{"compound": "SnGeS2Se2", "space_group": "#6", "method": "PBE+D3(BJ)", "lattice constant a [Å]": 5.863, "length of lattice vector b [Å]": 3.634, "unit-cell parameter c [Å]": 6.308, "crystal density [g/cc]": 5.108, "mean nearest-neighbour distance [Å]": 2.528, "interaxial angle β in the conventional cell [degrees]": 90.11}
{"compound": "LiH2N", "space_group": "P42/ncm", "system": "Mn substituting for Li, 25% Mn", "method": "PBE+D3(BJ)", "lattice constant a [Å]": 3.653, "unit-cell parameter c [Å]": 9.336, "doped-site bond distance d_avg, averaged over the 8 nearest neighbours [Å]": 2.339, "per-atom volume change ΔV/V0 [%]": 11.85}
{"compound": "K5CuSb2", "space_group": "#166", "method": "DFT (PBEsol)", "lattice constant a [Å]": 5.894, "unit-cell parameter c [Å]": 27.87, "crystal density [g/cc]": 2.985, "mean nearest-neighbour distance [Å]": 3.138, "K–neighbour distance averaged over the 7 closest atoms [Å]": 3.635}
{"compound": "HfZrCO", "space_group": "R3m", "method": "DFT (PBEsol)", "lattice constant a [Å]": 3.241, "unit-cell parameter c [Å]": 16.03}
{"compound": "SnO (tin monoxide)", "space_group": "#31", "system": "with -0.5% equibiaxial strain applied parallel to (010)", "method": "PBE+D3(BJ)", "lattice constant a [Å]": 3.334, "length of lattice vector b [Å]": 5.734, "unit-cell parameter c [Å]": 3.848}
{"compound": "Au2P3", "space_group": "#12", "system": "Cd_Au center (2-fold site), 1 out of 12", "method": "DFT (PBE)", "lattice constant a [Å]": 5.977, "length of lattice vector b [Å]": 14.66, "unit-cell parameter c [Å]": 4.795, "doped-site bond distance d_avg, averaged over the 2 nearest neighbours [Å]": 2.511, "per-atom volume change ΔV/V0 [%]": 0.906}
{"compound": "Ge9Si", "space_group": "#8", "system": "Sb_Ge center (site 3 of 9), 1 out of 27", "method": "DFT-LDA", "lattice constant a [Å]": 6.942, "length of lattice vector b [Å]": 4.005, "unit-cell parameter c [Å]": 16.36, "doped-site bond distance d_avg, averaged over the 4 nearest neighbours [Å]": 2.617, "per-atom volume change ΔV/V0 [%]": 2.273}
{"compound": "TiN (titanium nitride)", "system": "Cl_N center, 1 out of 16", "method": "DFT (PBE)", "lattice constant a [Å]": 4.308, "doped-site bond distance d_avg, averaged over the 6 nearest neighbours [Å]": 2.396, "per-atom volume change ΔV/V0 [%]": 4.211}
{"compound": "Ru2NiCu", "space_group": "#166", "method": "DFT (PBEsol)", "lattice constant a [Å]": 2.597, "unit-cell parameter c [Å]": 25.23, "crystal density [g/cc]": 10.96, "mean nearest-neighbour distance [Å]": 2.552, "minimum nearest-neighbour distance [Å]": 2.538}
{"compound": "TaMoN2", "space_group": "#164", "system": "S_N center, 1 out of 18", "method": "DFT (PBEsol)", "lattice constant a [Å]": 2.891, "unit-cell parameter c [Å]": 5.780, "doped-site bond distance d_avg, averaged over the 6 nearest neighbours [Å]": 2.331, "per-atom volume change ΔV/V0 [%]": 2.427}
{"compound": "Ca4Ag2PbBi", "space_group": "#166", "method": "DFT (PBE)", "lattice constant a [Å]": 5.402, "unit-cell parameter c [Å]": 26.55}
{"compound": "MgTa2O6", "space_group": "Pmn21", "system": "N substituting for O (site 4 of 4), 1 in 24", "method": "DFT (PBEsol)", "lattice constant a [Å]": 7.536, "length of lattice vector b [Å]": 5.479, "unit-cell parameter c [Å]": 5.169, "doped-site bond distance d_avg, averaged over the 2 nearest neighbours [Å]": 2.000, "per-atom volume change ΔV/V0 [%]": 0.637}
{"compound": "MgVCrO4", "space_group": "#74", "method": "DFT (PBEsol)", "lattice constant a [Å]": 5.809, "length of lattice vector b [Å]": 5.962, "unit-cell parameter c [Å]": 8.290}
{"compound": "In2AlSb3", "space_group": "#156", "system": "Ge_In center (site 2 of 2), with 12.5% germanium", "method": "DFT (r2SCAN)", "lattice constant a [Å]": 4.548, "unit-cell parameter c [Å]": 11.08, "doped-site bond distance d_avg, averaged over the 4 nearest neighbours [Å]": 2.736, "per-atom volume change ΔV/V0 [%]": -0.459}
{"compound": "In5PAs2Sb2", "space_group": "#160", "method": "DFT (PBE)", "lattice constant a [Å]": 4.470, "unit-cell parameter c [Å]": 54.86, "crystal density [g/cc]": 5.240, "mean nearest-neighbour distance [Å]": 2.703, "minimum nearest-neighbour distance [Å]": 2.580}
{"compound": "Sc3In2N5", "space_group": "#12", "system": "Pb_Sc center (site 1 of 2), 1 out of 9", "method": "DFT (PBEsol)", "lattice constant a [Å]": 10.67, "length of lattice vector b [Å]": 3.261, "unit-cell parameter c [Å]": 7.954, "doped-site bond distance d_avg, averaged over the 6 nearest neighbours [Å]": 2.402, "per-atom volume change ΔV/V0 [%]": 2.818}
{"compound": "AgInTe2 (silver indium telluride)", "space_group": "#160", "method": "DFT (PBE)", "lattice constant a [Å]": 4.665, "unit-cell parameter c [Å]": 22.45, "crystal density [g/cc]": 5.627, "mean nearest-neighbour distance [Å]": 2.801, "minimum nearest-neighbour distance [Å]": 2.752, "lab value": "AgInTe2 (chalcopyrite, I-42d): density 6.12 g/cm³ (X-ray)"}
{"compound": "CaCu5-type SrCu5", "space_group": "P6/mmm", "system": "Zr substituting for Sr, 25% Zr", "method": "DFT (PBEsol)", "lattice constant a [Å]": 5.056, "unit-cell parameter c [Å]": 4.007, "doped-site bond distance d_avg, averaged over the 18 nearest neighbours [Å]": 3.057, "per-atom volume change ΔV/V0 [%]": -3.474}
{"compound": "ZrAl3", "space_group": "C2/m", "system": "Ti substituting for Zr, 1 in 8", "method": "DFT (r2SCAN)", "lattice constant a [Å]": 5.635, "length of lattice vector b [Å]": 5.636, "unit-cell parameter c [Å]": 9.032, "doped-site bond distance d_avg, averaged over the 12 nearest neighbours [Å]": 2.855, "per-atom volume change ΔV/V0 [%]": -1.178}
{"compound": "rutile rhodium dioxide", "system": "F_O center, with 12.5% fluorine", "method": "DFT (r2SCAN)", "lattice constant a [Å]": 4.529, "unit-cell parameter c [Å]": 3.104, "doped-site bond distance d_avg, averaged over the 3 nearest neighbours [Å]": 2.074, "per-atom volume change ΔV/V0 [%]": 2.200}
{"compound": "HfZr4C2N3", "space_group": "#8", "method": "DFT (PBE)", "lattice constant a [Å]": 5.683, "length of lattice vector b [Å]": 3.278, "unit-cell parameter c [Å]": 13.49}
{"compound": "TaSiC2", "space_group": "#156", "method": "DFT (PBEsol)", "lattice constant a [Å]": 3.199, "unit-cell parameter c [Å]": 16.45}
{"compound": "ThGeSe", "space_group": "#139", "system": "Ga_Ge center, 1 out of 10", "method": "DFT (r2SCAN)", "lattice constant a [Å]": 4.060, "unit-cell parameter c [Å]": 17.67, "doped-site bond distance d_avg, averaged over the 8 nearest neighbours [Å]": 2.983, "per-atom volume change ΔV/V0 [%]": 0.099}
{"compound": "CuP2 (copper diphosphide)", "space_group": "#14", "method": "DFT (r2SCAN)", "lattice constant a [Å]": 5.765, "length of lattice vector b [Å]": 4.789, "unit-cell parameter c [Å]": 7.497, "lab value": "a = 5.8, b = 4.806, c = 7.526 Å (X-ray diffraction, on the paper's own axes)"}